{"formula": "MgZnGe2O6", "sg": "R3", "case": "+2.4% uniaxial strain along [11-20]", "xc": "DFT-PBEsol", "mean atomic volume [Å³ per atom]": 10.0}
{"formula": "VReS4", "case": "two-dimensional (2D) nanosheet", "xc": "PBEsol+SOC", "CBM depth below vacuum [eV]": 4.62}
{"formula": "rock salt InN", "sg": "Fm-3m", "measured": "bulk modulus = 163 GPa (rock-salt, high-pressure phase, zero-pressure value, energy-dispersive XRD)", "xc": "revTPSS", "incompressibility [GPa]": 178}
{"formula": "trigonal Al2AsSb", "sg": "P3m1", "xc": "PW91", "electron effective mass m* [m0]": 0.11}
{"formula": "trigonal WReSTe3", "sg": "P3m1", "xc": "DFT (LDA)", "remark": "doubtful: it includes the strain energy of another functional's geometry", "formation energy [eV/atom]": -0.08}
{"formula": "beta-FeB", "sg": "Pnma", "case": "-1% biaxial strain in the (001) plane", "measured": "unstrained FeB (Pnma): saturation moment per atom = 0.549 μB (powder, magnetometry)", "xc": "DFT (r2SCAN)", "net spin moment [μB per atom]": 0.97}
{"formula": "orthorhombic Mg2HfO4", "sg": "Imma", "xc": "DFT-PBEsol", "mean atomic volume [Å³ per atom]": 11.7}
{"formula": "cubic Mg2ZrTiO6", "sg": "Fm-3m", "xc": "DFT-PBEsol", "remark": "doubtful", "orientationally averaged electronic relative permittivity εr,∞": 5.670, "static refractive index n(0) averaged over directions": 2.381}